Calculated properties

formula  symmetry  case  method  remark  result  observed
ScCoGe  -  (10-10) thin film, roughly 11 angstroms thick, using the ordered phase's crystallographic axes  PBEsol  -  lattice constant a 3.777 Å; lattice constant b 6.365 Å; mean distance to the nearest neighbour 2.500 Å; height between the outermost atoms 9.864 Å  -
zinc orthosilicate  I-42d, tetragonal  W$_{Si}$, 1/4 substitution  r²SCAN  -  substitution energy 5.56 eV  -
In$_{5}$Al$_{3}$Sb$_{8}$  Cm, monoclinic  neutral V$_{In}$ (site 1 of 5), 48 atoms per supercell  PBEsol  -  mean outward shift of the defect site's first shell of neighbours -0.503 Å; largest shift of a host atom 0.571 Å  -
(010)-oriented orthorhombic-I hafnium(IV) oxide surface  Pbca, orthorhombic  t$_{film}$ = 15.0 Å  r2SCAN+SOC  -  electron affinity 3.07 eV  HfO2 (phase not stated): electron affinity = 2.7 eV
Ca$_{4}$Ir$_{4}$RuAu$_{3}$  P2/m, monoclinic  -  r²SCAN  -  energy of formation -0.47 eV per atom  -
Ca2AuGa  Fm-3m  (110) surface, 5.1 Å film  PBEsol  -  surface energy 0.72 J/m²  -
UNiB$_{4}$  I4/mmm, tetragonal  C$_{B}$ (3-fold site), 1/32 substitution  LDA  doubtful: it includes the strain energy of another functional's geometry  substitution energy 0.84 eV  -
TiSnPt$_{2}$S$_{8}$  P3m1, trigonal  neutral V$_{Pt}$ (site 1 of 2), 36 atoms per supercell  HSE06  doubtful  net spin moment of the cell 1.997 μB  -
Fe$_{5}$Co$_{4}$  I4/mmm, tetragonal  -  r²SCAN  -  calculated band gap 0.00 eV  -
Y$_{4}$CoPd  C2/c, monoclinic  -  r²SCAN  -  energy of formation -0.31 eV per atom  -
CrZrCN  R3m, rhombohedral  -  r²SCAN  not the ground state  density of states within about 0.4 eV of the Fermi level 0.273 states/eV per atom; spin polarisation near the Fermi level 57.54 %; largest spin moment on one atom 2.521 μB  -
(110)-oriented elemental silicon surface  P2$_{1}$/m, monoclinic  H-terminated 9.7 Å slab  WC  -  electron affinity 3.67 eV  -
Zr$_{4}$NbZn$_{3}$  P4/mmm, tetragonal  Na$_{Zr}$ (next to 4 Nb, 4 Zn and 6 Zr), with 25% sodium  PBEsol  -  density of states within about 0.4 eV of the Fermi level 0.854 states/eV per atom  -
MgCd3S4  P-43m  -  PBEsol+D3(BJ)  -  volume 23.9 Å³ per atom  -
Nb6Fe7  R-3m  -  r²SCAN  -  density of states within about 0.4 eV of the Fermi level 0.913 states/eV per atom; spin polarisation near the Fermi level 10.81 %; largest spin moment on one atom 2.725 μB  -
Ti$_{2}$CrIr  P4/mmm, tetragonal  Pt$_{Ir}$, 1/8 substitution  LDA  doubtful: the result may owe much to the strain of another method's geometry  density of states within about 0.4 eV of the Fermi level 0.886 states/eV per atom; net spin moment of the cell 0.003 μB; largest spin moment on one atom 0.001 μB  -
FeNi2  I41/amd  (001) surface, 10.5 Å film  r²SCAN  -  net moment 1.46 μB per atom  -
MnFe$_{2}$CoNi$_{6}$  P2$_{1}$/m, monoclinic  -  MEAM (force field)  -  bulk modulus 185 GPa  -
Pt3Ni2CuAl9  P3m1  Au substituting for Pt (site 1 of 3), 1 in 9  HSE06  -  density of states within about 0.4 eV of the Fermi level 0.162 states/eV per atom  -
(11-20)-oriented Sr$_{2}$CoCuP$_{2}$ surface  P-6m2, hexagonal  t$_{film}$ = 5.9 Å  r²SCAN  -  largest spin moment on one atom 1.820 μB  -
HfZr$_{2}$Se$_{3}$TeS$_{2}$  Cm, monoclinic  -  rev-vdW-DF2  -  calculated band gap 0.00 eV  -
Hf$_{3}$C$_{2}$Sn MAX phase  -  neutral B$_{i}$, 36 atoms per supercell  r²SCAN  -  density of states within about 0.4 eV of the Fermi level 0.280 states/eV per atom  -
La5AuSn2  Pbam  -  r²SCAN  -  energy of formation -0.79 eV per atom  -
lanthanum sesquioxide  Pnma, orthorhombic  -  PBEsol  -  volume 15.4 Å³ per atom  La2O3 (Ia-3): volume = 18.62 Å³/atom (diffraction)
Ca$_{2}$Ag$_{5}$Zn$_{5}$  Pmmm, orthorhombic  neutral V$_{Ca}$ (next to 6 Ag and 12 Zn), 24-atom supercell, elemental reference states  PBEsol  -  defect formation energy 2.58 eV  -
(110)-oriented WRhPt$_{3}$Ni surface  Cmcm, orthorhombic  t$_{film}$ = 8.1 Å  r²SCAN  -  work function 4.94 eV  -
In3Au6BiSb2  Cm  -  BLYP  doubtful: it includes the strain energy of another functional's geometry  energy of formation 0.06 eV per atom  -
(110)-oriented Hf$_{2}$MnRh surface  P4/mmm, tetragonal  t$_{film}$ = 8.9 Å  HSE06  doubtful: it includes the strain energy of another functional's geometry  surface energy 1.79 J/m²  -
Zn3Al  P4/mmm  Ag substituting for Zn (next to 4 Al and 8 Zn), 1 in 24  vdW-DF3-opt1  -  density of states within about 0.4 eV of the Fermi level 0.295 states/eV per atom  -
RhPdIn$_{2}$  P4/mmm, tetragonal  Cd$_{In}$, 1/16 substitution  LAK  doubtful: it includes the strain energy of another functional's geometry  substitution energy 0.09 eV  -
(100)-oriented SrIrSi surface  P4/nmm, tetragonal  t$_{film}$ = 12.2 Å  r²SCAN  -  surface energy 1.19 J/m²  -
La$_{2}$CuSi  R3m, rhombohedral  neutral Si$_{i}$, 32-atom supercell, elemental reference states  r²SCAN  -  defect formation energy -0.70 eV  -